First-principles data

We ran GAM on Ba3CdTa2O9 (P-3m1, trigonal) and found that its V/N is 15.2 Å3/atom.

When Ga4PAs3 (P-4m2) is calculated with r2SCAN, the V/N is 22.1 Å3/atom.

We ran vdW-DF3-opt2 on Ti2Pt2InSb (I-42d) and found that its V/N is 19.8 Å3/atom.

We ran PBEsol on LiTiNO (Pmmn, orthorhombic) and found that its V/N is 8.9 Å3/atom.

When Pt2CoNi (C2/m, monoclinic) is calculated with PBEsol, the V/N is 13.0 Å3/atom.

When MgNiPd2 (P4/mmm, tetragonal) is calculated with PET-OMat-S (machine-learned potential), the V/N is 14.3 Å3/atom.

We ran MACE-MPA-0 (machine-learned potential) on KVCl3 (P6_3/mmc, hexagonal) (remark: not the ground state) and found that its V/N is 25.4 Å3/atom.

When Al4NAs3 (Amm2, orthorhombic) (+2% biaxial strain parallel to (010)) is calculated with r²SCAN-L, the V/N is 19.7 Å3/atom.

We ran r2SCAN on W3N (P6_322, hexagonal) and found that its V/N is 13.2 Å3/atom.

We ran r2SCAN on half-Heusler TiIrAs (F-43m, cubic) (external pressure of 2 GPa) and found that its V/N is 16.9 Å3/atom.

We ran MACE-MPA-0 (machine-learned potential) on NiPd5GeSi2 (Amm2) and found that its V/N is 14.3 Å3/atom.

When delafossite CuInO2 (uniaxial strain ∥ [0001]: +0.5%) is calculated with r2SCAN, the V/N is 13.8 Å3/atom. Experimentally, unstrained CuInO2 (R-3m) has a volume of 13.60 Å³/atom (diffraction).

When K2Tl3InBr6 (C2, monoclinic) (+1% biaxial strain parallel to (001)) is calculated with PBEsol, the V/N is 35.3 Å3/atom.

We ran SevenNet-0 (machine-learned potential) on Pd4Ni (C2/m, monoclinic) and found that its V/N is 14.7 Å3/atom.

We ran PBEsol on Be4IrGa (F-43m) and found that its V/N is 9.5 Å3/atom.

When ZrSn2S3Se3 (P3m1, trigonal) is calculated with optB88-vdW, the V/N is 25.2 Å3/atom.

When BaCd2O3 (P-3m1, trigonal) is calculated with LAK, the V/N is 16.0 Å3/atom.

We ran r2SCAN on Ba2YAlO5 (Imma, orthorhombic) and found that its V/N is 16.1 Å3/atom.

When InAl2N3 (P3m1) is calculated with WC, the V/N is 12.1 Å3/atom.

When D03 Fe3Ga (Fm-3m) is calculated with SevenNet-l3i5 (machine-learned potential), the V/N is 11.9 Å3/atom. As measured, Fe3Ga (Pm-3m) has a volume of 12.45 Å³/atom (diffraction).

We ran HSE06 on CaFeOS (Cmc2_1, orthorhombic) and found that its V/N is 17.5 Å3/atom. Experimentally, CaFeOS (P63mc) has a volume of 17.29 Å³/atom (293 K, diffraction).

We ran PBEsol on V4AuC2P (P-6m2, hexagonal) and found that its V/N is 11.5 Å3/atom.

We ran PBEsol on BeCu2I4 (I-42m, tetragonal) and found that its V/N is 28.2 Å3/atom.

When SrMgSe2 (R-3m, rhombohedral) (+0.5% biaxial strain parallel to (0001)) is calculated with r2SCAN, the V/N is 25.5 Å3/atom.